First-principles data

Within r2SCAN+rVV10, triclinic Au₄MoTe₄ (space group P1̄) is found to have an average volume per atom of 24.5 Å³ per atom.
rhombohedral Mg₂OF₂ (space group R3̄m) was studied in diffusion Monte Carlo on cohesion (with LDA's fixed nodes, against r2SCAN+rVV10), where its DMC correction to the cohesive energy equals -0.14 eV per atom.
tetragonal BaMn₂SbP (space group I4mm) was studied in DFT-r2SCAN, where its compression modulus equals 47 GPa.
orthorhombic NO₂ (space group Pnma) was studied in DFT-HSE06, where its calculated band gap equals 3.03 eV.
delafossite LaCuO₂ was studied in r2SCAN+rVV10, where its ΔHf equals -2.50 eV per atom.
cubic MnAuSn (space group F4̄3m) was studied in DFT-r2SCAN, where its theoretical density equals 9.64 g cm⁻³, its decomposition energy (negative if stable) equals -28 meV atom⁻¹, its cohesive energy Ec equals 3.56 eV per atom and its DOS at the Fermi level equals 0.28 per eV per atom.
Within DFT-r2SCAN, Hf3TiN5 (space group Cm) is found to have a theoretical density of 9.91 g cm⁻³, a decomposition energy (negative if stable) of 46 meV atom⁻¹, a cohesive energy Ec of 7.15 eV per atom and a DOS at the Fermi level of 0.19 per eV per atom.
The (112̄3) face of rhombohedral Lu₃RhO₆ (space group R3̄) was studied in r2SCAN+rVV10 (remark: may be polar), where its γ_surf equals 1.82 J m-2.
GaTiN (space group P4/nmm) was studied in DFT-r2SCAN, where its theoretical density equals 5.74 g cm⁻³, its decomposition energy (negative if stable) equals 52 meV atom⁻¹, its cohesive energy Ec equals 5.35 eV per atom and its DOS at the Fermi level equals 0.38 per eV per atom.
Within DFT-r2SCAN, triclinic Ba₂Ag₂WTe₅ (space group P1̄) is found to have a ΔHf of -0.84 eV per atom.
Co2O2(TeO3) (space group C2/c) was studied in r2SCAN+rVV10, where its compression modulus equals 100 GPa.
Within r2SCAN+U, the (001) face of orthorhombic TiV₂O₄ (space group Imma) is found to have a γ_surf of 1.58 J m-2.
Within r2SCAN+rVV10, trigonal CoC (space group P3̄m1) (remark: the magnetic order is undecided) is found to have a site magnetic moment (max.) of 1.97 μB, a saturation magnetization of 1.11 T, a Fermi-level spin polarization magnitude of 59 % and a lowest energy among non-FM spin configurations, referenced to FM of 0.0 meV per magnetic atom.
Within DFT-r2SCAN, LiMnP (space group P4/nmm) is found to have a stabilisation energy of spiral magnetic order with respect to the lowest-energy collinear order of 0.0 meV per magnetic atom, a relative reduction in the energy cost of a spin twist due to competing magnetic couplings of 75 %, a departure from collinearity between the closest mutually rotated neighbouring moments in the spiral of 0.00 deg and a magnitude of the spin-spiral wave vector q of 0 ° per nm.
The (110) face of cubic Re₃N₄ (space group I4̄3d) was studied in DFT-r2SCAN, where its γ_surf equals 0.27 J m-2.
In the lab, SrCuO2 (Cmcm) shows an optical gap of 1.42 eV (roughly, for light polarised along the Cu–O chains, at 300 K, by optical absorption and photoreflectance, on a single crystal). SrCuO2 (space group P6/mmm) was studied in r2SCAN+U, where its calculated min. direct gap equals 0.96 eV.
GeSi2Te5 (space group P21/c) (compare: mixture) was studied in BEEF-vdW against the same mixture relaxed again (remark: relaxed again to an a axis 6% longer than its try's), where its reaction energy for formation from competing phases with the BEEF-vdW functional equals 14 meV atom⁻¹.
GaSi2 (space group R-3m) was studied in DFT-r2SCAN, where its net magnetic moment μ equals 0.00 μB per atom.
monoclinic YNbPd₂Se₅ (space group C2/m) was studied in r2SCAN+rVV10, where its ΔHf equals -0.91 eV per atom.
Within r2SCAN, by a search for non-collinear orders, rhombohedral Cs₂Ag₄CdFe₆F₂₆ (space group R3̄m) is found to have a total magnetic moment allowing for noncollinear order of 0.00 μB per formula unit.
cubic Be₃Zn₃P₄ (space group P4̄3m) was studied in DFT-r2SCAN, where its compression modulus equals 86 GPa.
Within DD-r2SCANH with spin-orbit coupling, Ag3NSeO3 (space group R3c) is found to have a calculated band gap of 2.62 eV.
Within DFT-r2SCAN, ZnHf2O5 (space group Cmc21) is found to have a theoretical density of 9.13 g cm⁻³, a decomposition energy (negative if stable) of 26 meV atom⁻¹ and a cohesive energy Ec of 6.78 eV per atom.
Within DFT-HSE06, triclinic MnGaAlTe₄ (space group P1̄) is found to have a calculated band gap of 0.77 eV.